Cu₂ZrHfSi₄ [No. 99], -2% biaxial strain in the (001) plane by DFT-PBE => D(E) averaged from about 0.2 eV below to about 0.2 eV above EF 0.369 states/eV per atom, strain energy 9.862 meV per atom, half-trace of the in-plane stress tensor (compression negative) -5.163 GPa
NiAs-type SnCu [P63/mmc], -1.5% uniaxial strain along [0001] by DFT (LDA) => V/N 17.6 A^3/atom; vs experiment: unstrained SnCu (P63/mmc): volume = 19.33 Å³/atom (diffraction)